rhombohedral Sb (R-3m) | PW91 | average volume per atom: 32.5 Å^3/atom [observed: volume 30.14 Å³/atom (diffraction)]
AlBN2 (Amm2) | rVV10 | average volume per atom: 11.1 Å^3/atom
beta-PtI2 (P21/c) | DFT (PBEsol) | average volume per atom: 31.5 Å^3/atom
SnSiGe2 (R3m) | PET-OMAD-S (machine-learned potential) | average volume per atom: 24.7 Å^3/atom
GeSiO4 (C2) | rigid-ion Morse (force field) (remark: doubtful) | average volume per atom: 19.1 Å^3/atom
PdSn4 (Ccce, orthorhombic) | DFT (PBEsol) | average volume per atom: 23.6 Å^3/atom [observed: volume 23.55 Å³/atom (diffraction)]
ZrSnGeSiO8 (I-4, tetragonal) | DFT (PBEsol) | average volume per atom: 10.1 Å^3/atom
PdNiGe2 (Pmm2, orthorhombic) | PET-OMat-S (machine-learned potential) | average volume per atom: 14.7 Å^3/atom
Ta2NbVSe16 (I422) | DFT (PBEsol) | average volume per atom: 21.7 Å^3/atom
ordered Mo0.5W0.5O3 (P4mm, tetragonal) | CHGNet 0.3.0 (machine-learned potential) | average volume per atom: 14.5 Å^3/atom
ordered Sn0.5Si0.5O2 (C222_1, orthorhombic) | MACE-MPA-0 (machine-learned potential) | average volume per atom: 17.9 Å^3/atom
BaAlGe (P-6m2) | MACE-MPA-0 (machine-learned potential) | average volume per atom: 28.5 Å^3/atom
Pb2SnSiCl12 (C2) | PBE+D3(BJ) | average volume per atom: 30.3 Å^3/atom
Al2PAs (Pmn21) | DFT-LDA | average volume per atom: 21.2 Å^3/atom
BiInS3 (P2_1/m, monoclinic) | DFT (PBEsol) | average volume per atom: 24.8 Å^3/atom
bismuth selenochloride (Pnma, orthorhombic) | DFT (PBEsol) | average volume per atom: 31.3 Å^3/atom
LaGa2 (P6/mmm) | PET-OMAD-S (machine-learned potential) | average volume per atom: 23.0 Å^3/atom [observed: volume 23.79 Å³/atom (diffraction)]
In4AsN3 (Pm-3m, cubic) | PET-OMAD-S (machine-learned potential) | average volume per atom: 15.4 Å^3/atom
niobium phosphide (I4_1md, tetragonal) | MACE-MPA-0 (machine-learned potential) | average volume per atom: 15.5 Å^3/atom
Ta3Ge5Si (C2) | PET-OMat-S (machine-learned potential) | average volume per atom: 16.2 Å^3/atom
TaNb4VN6 (P-6, hexagonal) | DFT-LDA | average volume per atom: 10.7 Å^3/atom
ordered W0.5Mo0.5 (P2_1/m, monoclinic) | MACE-MPA-0 (machine-learned potential) | average volume per atom: 15.9 Å^3/atom
AlBNP (P3m1) | DFT (PBE) | average volume per atom: 11.6 Å^3/atom
InGa3AlP4As (Cm) | DFT-LDA | average volume per atom: 21.2 Å^3/atom
ordered In0.2Al0.8P0.5Sb0.5 (Cm, monoclinic) | r2SCAN meta-GGA | average volume per atom: 25.6 Å^3/atom
lithium niobate (C2/m, monoclinic) | DFT (PBEsol) | average volume per atom: 11.9 Å^3/atom [observed: LiNbO3 (R3c): volume 10.62 Å³/atom (300 K, diffraction)]
Ti2Nb2Co3Ru (Fmmm, orthorhombic) | DFT (PBEsol) | average volume per atom: 13.8 Å^3/atom
HfPtSi2 (Pmn2_1, orthorhombic) | DFT (PBEsol) | average volume per atom: 15.2 Å^3/atom
ordered Mg0.5Zn0.5Sn0.75Ge0.25O3 (R3, rhombohedral) | MACE-MPA-0 (machine-learned potential) | average volume per atom: 11.4 Å^3/atom
Mg2Zn3CdSSe5 (P3m1, trigonal) | r2SCAN+rVV10 | average volume per atom: 24.0 Å^3/atom
CoNiGeSi (Pmc2_1, orthorhombic) | MACE-MPA-0 (machine-learned potential) | average volume per atom: 12.7 Å^3/atom
titanium orthosilicate (Cmmm, orthorhombic) | DFT (PBEsol) | average volume per atom: 9.2 Å^3/atom